First-principles data

- RaCdOTe (P6_3mc, No. 186): r²SCAN+rVV10 theoretical lowest direct bandgap including spin-orbit interaction 1.69 eV
- Pd3Pt4Ge (I4/mmm, No. 139): r2SCAN bare conduction-electron plasma energy E_p 3.58 eV, unscreened plasma energy (minimum over polarisation directions) 2.72 eV, ħω of the lowest plasmon 22.08 eV, plasmonic quality factor −ε_1/ε_2 at 633 nm 0.72, opaque-surface solar absorptance α_sol 29 %, T_vis of a 10 nm film 20 %
- AmBrCl (Pnma, No. 62): r²SCAN+rVV10 magnitude of C_Q(Cl) 5.21 MHz, highest ν_NQR(Cl) 2.61 MHz
- BiPaV2O8 (I-4m2, No. 119): r2SCAN EFG tensor eigenvalue V_zz for Bi -2.44 ×10²¹ V/m², electric field gradient asymmetry η at the bismuth nucleus 0.00, magnitude of C_Q(Bi) 24.9 MHz, highest ν_NQR(Bi) 4.14 MHz
- NbIrSi (Pnma): r2SCAN bare conduction-electron plasma energy E_p 1.87 eV, unscreened plasma energy (minimum over polarisation directions) 1.65 eV, ħω of the lowest plasmon 23.00 eV, opaque-surface solar absorptance α_sol 45 %, T_vis of a 10 nm film 17 %, width of the photon-energy range with hyperbolic dispersion 0.00 eV
- NaVP2Se6 (C2, No. 5): r²SCAN+rVV10 theoretical minimum direct energy gap 0.60 eV
- LaInGa (P3m1): r2SCAN average net Bader charge per La atom 1.45 e, average net Bader charge per In atom -0.68 e, average net Bader charge per Ga atom -0.77 e
- Zr6Pd7Al16 (Fm-3m): r2SCAN elastic modulus c11 245 GPa, elastic modulus c12 89.3 GPa, elastic modulus c44 99.4 GPa
- AuZn15 (P-6m2, No. 187): r2SCAN volume-normalized absorption cross section of a small nanosphere in water (400–700 nm) 5.0 μm²/μm³, volume-normalized absorption cross section of a small nanosphere in water (700–1350 nm) 2.7 μm²/μm³
- CaPd3As (Imma, No. 74): r2SCAN average net Bader charge per Ca atom 1.43 e, average net Bader charge per Pd atom -0.40 e, average net Bader charge per As atom -0.23 e
- Co4PdSe8 (F-43m, No. 216): r2SCAN real part of the dielectric function at 633 nm 6.6, imaginary part of the relative permittivity at 633 nm 14
- Ca5Sn3Br (C2/m, No. 12): r2SCAN ΔE_f -1.01 eV per atom
- Sc5GeSb2 (Pnma, No. 62): r2SCAN saturation magnetisation μ_0M_s 0.088 T, P(E_F) 0.0 %
- Sr2Ir4GeAs3 (P-4m2): r2SCAN CIELAB lightness 74, CIELAB a* 2, CIELAB b* (+ yellow, − blue) 6, chroma in the CIE L*a*b* colour space 7
- ordered Ta0.5Nb0.5W2 (C2/m, No. 12): r2SCAN elastic modulus c44 113 GPa, elastic modulus c55 123 GPa, elastic modulus c66 114 GPa, elastic modulus c15 7.7 GPa, elastic modulus c25 1.0 GPa, elastic modulus c35 -16.5 GPa
- Fe5B2P (I4/mcm, No. 140): r2SCAN bare conduction-electron plasma energy E_p 3.66 eV, unscreened plasma energy (minimum over polarisation directions) 3.39 eV, ħω of the lowest plasmon 23.51 eV, plasmonic quality factor −ε_1/ε_2 at 633 nm 0.10, opaque-surface solar absorptance α_sol 42 %, T_vis of a 10 nm film 28 %
- Mg3CuGa3Ge2 (P-62m, No. 189): r2SCAN elastic modulus c11 125 GPa, elastic modulus c12 50.3 GPa, elastic modulus c13 39.4 GPa, elastic modulus c33 140 GPa, elastic modulus c44 25.1 GPa
- HoFe6Sn6 (Immm, No. 71): r2SCAN cell volume per atom 17.4 Å^3/atom; vs observed: volume = 17.12 Å³/atom (diffraction)
- Ba2InGa2 (C2/c): r2SCAN resistivity × MFP, worst axis 52.8 ×10⁻¹⁶ Ω m²
- BaIr2Ge2 (I4/mmm, No. 139): r2SCAN density of states at the Fermi level with spin-orbit coupling 0.21 per eV per atom
- La4N3S (R-3m, No. 166): r2SCAN La 5d orbital occupancy per atom 1.5, La 5d-band center vs. E_F (occupied states) -2.82 eV, La 4f orbital occupancy per atom 0.2, La 4f-band center vs. E_F (occupied states) -2.62 eV, N 2p orbital occupancy per atom 4.0, N 2p-band center vs. E_F (occupied states) -2.67 eV
- FrNaHgF6 (P312, No. 149): r²SCAN shifted to the HSE06 gap long-wavelength refractive index 1.66, ε_∞ 2.77, n(589 nm) 1.77, optical birefringence (λ → ∞) 0.000, birefringence value (Δn) at λ = 589 nm 0.013, direct absorption edge (α = 1 μm⁻¹) 2.57 eV
- Ti2ON2 (P1, No. 1): r2SCAN conduction-band effective mass at 23° from [011] 0.83 m_e, m_e* at 14° from b 1.0 m_e, conduction-band effective mass 7° off the bc-plane normal 1.1 m_e
- Zn2CoAsO6 (C2/c, No. 15): r²SCAN+U energy separation ΔE to the next valence band 0.05 eV